Task: estimate the rVV10 result for a nanosheet of Ti2PdS6 (No. 2) (number of layers: 2).
Answer: computed smallest direct gap 0.498 eV

Q: What does HSEsol give for a (010)-oriented Ag2SnSe3 surface (No. 36) (11.0 Å thick film)?
A: The computed smallest direct gap is 1.347 eV.

Q: What does HSE06 give for the (010) surface of CuBSSe (Cc) (7.2 Å film)?
A: The computed smallest direct gap is 2.320 eV.

Q: What does HSE06 give for the (110) surface of Ag2ZnF5 (Cmcm) (8.0 Å film)?
A: The computed smallest direct gap is 0.256 eV.

Q: What does MVS give for SiSe (No. 36)?
A: The computed smallest direct gap is 0.926 eV.

Task: estimate the HSE12s result for the (100) surface of Ag2GeS2Se (Cmc21) (17.7 Å film).
Answer: computed smallest direct gap 1.933 eV

As measured, Al0.2Ga0.8Sb (alloy, F-43m) has a band gap of 0.94 eV (300 K, cast ingot, p-type 8.6e17 to 2.8e18 cm-3, optical).
Q: What does TASK give for Ga4AlSb5 (I-4)?
A: The computed smallest direct gap is 1.232 eV.

Task: estimate the rVV10 result for Rb2O (R-3m) (remark: doubtful: the gap is so narrow that the bands may be crossed or inverted).
Answer: computed smallest direct gap 0.470 eV

Q: What does LDA give for a (110)-oriented Cu2SiSeTe2 surface (No. 36) (12.1 Å thick film)?
A: The computed smallest direct gap is 0.500 eV.

Task: estimate the HSE06 result for MgV2O6 (No. 15).
Answer: computed smallest direct gap 4.671 eV

As measured, bulk ScNbO4 (monoclinic wolframite-type, P2/c) has a band gap of 4.8 eV (powder, UV-vis diffuse reflectance).
Task: estimate the HISS result for a (010)-oriented ScNbO4 surface (No. 15) (10.5 Å thick film) (remark: doubtful: the cells may differ in a second way, such as a distortion that only some of them made, so their differences needn't come from the stated change).
Answer: computed smallest direct gap 5.806 eV

Task: estimate the GW (G0W0 from r2SCAN) result for a (001) thin film of ZnWO4 (~8 Å slab cut parallel to the {101} planes of the tetragonal parent structure).
Answer: computed smallest direct gap 4.510 eV

Task: estimate the HSE12s result for the (100) surface of Mg3S2Se (Immm) (9.3 Å film).
Answer: computed smallest direct gap 2.130 eV

Q: What does HSE06 give for a (110)-oriented KTlCl2 surface (No. 225) (10.6 Å thick film)?
A: The computed smallest direct gap is 4.776 eV.

Task: estimate the HSE12 result for a (010)-oriented KCN surface (No. 9) (4.4 Å thick film).
Answer: computed smallest direct gap 7.365 eV

Q: What does HSE06+D3(BJ) give for a nanosheet of Zr2TiS4Se2 (No. 8) (1 ML)?
A: The computed smallest direct gap is 1.376 eV.

Task: estimate the HSE06 result for RuPSe (No. 14).
Answer: computed smallest direct gap 1.494 eV

Q: What does HSE06+D3 give for a nanosheet of Mo4S5Se2Te (No. 6) (1 ML)?
A: The computed smallest direct gap is 2.151 eV.

Q: What does HSE12s give for a (010)-oriented Pb4CdS5 surface (No. 71) (11.7 Å thick film)?
A: The computed smallest direct gap is 1.787 eV.

Q: What does HSE06 give for a (010)-oriented NaHClBr surface (No. 8) (4.4 Å thick film)?
A: The computed smallest direct gap is 5.889 eV.

Q: What does HSE06+D3 give for a nanosheet of HfZrS2Se2 (No. 11) (1 ML)?
A: The computed smallest direct gap is 1.572 eV.

Task: estimate the HSE12 result for Ca2AuBi (No. 225) (remark: doubtful: the gap is so narrow that the bands may be crossed or inverted).
Answer: computed smallest direct gap 0.040 eV

Task: estimate the HSE06 result for a (010)-oriented BeZnS2 surface (No. 26) (12.5 Å thick film).
Answer: computed smallest direct gap 4.257 eV

Task: estimate the LDA result for a nanosheet of InGaSe3 (No. 11) (number of layers: 2).
Answer: computed smallest direct gap 1.069 eV